| Crystal | Space group | Case | Functional | Remark | Electron band mass [m_0] | experiment |
|---|---|---|---|---|---|---|
| tetragonal MgZnO₂ | P4/mmm | under biaxial strain of +2.4% in the (001) plane, other dimensions fixed | MS2 | - | 0.22 | - |
| rock-salt strontium sulfide | - | (001) in-plane biaxial strain of +3.6% | DFT (PBE) | doubtful | 0.44 | - |
| InB2N2P | P3m1 | - | r²SCAN+SOC | - | 0.23 | - |
| tetragonal KMgBi | P4/nmm | - | revTPSS | - | 0.07 | - |
| zinc-blende boron phosphide | F4̄3m | P = 4 GPa | DFT-LDA | - | 0.31 | BP (zincblende, F-43m) at ambient pressure: electron mass = 0.67 m_e (300 K) |
| CuAu-ordered GaAlAs₂ | P4̄m2 | ε_[001] = +0.8%, uniaxial | DFT (r2SCAN) | - | 0.16 | - |
| zinc-blende cadmium selenide | - | - | SCAN | - | 0.08 | CdSe (F-43m): electron mass = 0.119 m_e (film, doped, 10.5 nm, 4.2 K, cyclotron resonance) |
| zinc-blende beryllium sulfide | F4̄3m | - | r²SCAN+D3(BJ) | - | 0.36 | - |
| cesium silver bismuth chloride double perovskite | - | P = 1 GPa | DFT-LDA | - | 0.36 | - |
| tetragonal In₂GaP₃ | I4̄m2 | in the In₂AlP₃ lattice | DFT (r2SCAN) | - | 0.10 | - |
| rhombohedral GaInN₂ | R3m | - | DFT (r2SCAN) | - | 0.08 | - |
| tetragonal Al₂PAs | P4̄m2 | (001) in-plane biaxial strain of -1% | PBE+D3(BJ) | - | 0.30 | - |
| delafossite copper aluminum oxide | R3̄m | - | DFT (PBEsol) | - | 0.68 | - |
| ScAlN2 | R3m | -0.8% uniaxial strain along [1-100] | BLYP | doubtful: the k-points may have missed a band edge, or a crossing of bands | 1.84 | - |
| ZB indium phosphide | - | - | DFT (PBEsol) | - | 0.04 | electron mass = 0.077 m_e (zincblende, 300 K) |
| tetragonal BaSrCl₄ | P4/mmm | - | r²SCAN+D3(BJ) | - | 0.72 | - |
| cristobalite-type boron arsenate | - | P = 5 GPa | DFT (PBEsol) | - | 0.64 | - |
| vacancy-ordered double perovskite rubidium hexachlorozirconate | - | in the Rb₂TiCl₆ lattice | WC | - | 1.83 | - |
| hexagonal LiBaAs | P6̄m2 | - | DFT (r2SCAN) | - | 0.20 | - |
| rhombohedral ScInAl₂N₄ | R3m | - | RPBE | - | 0.58 | - |
| cubic Li₈SeS₃ | Pm3̄m | - | DFT (PBEsol) | - | 0.39 | - |
| rhombohedral zinc silicon nitride | R3m | under biaxial strain of +1.5% in the (0001) plane, other dimensions fixed | PBE+D3(BJ) | - | 0.20 | - |
| CaF2 | Fm-3m | - | DFT-LDA | - | 0.54 | - |
| cubic lithium arsenide | Fm3̄m | in the Li₃Sb lattice | DFT (PBEsol) | - | 0.39 | - |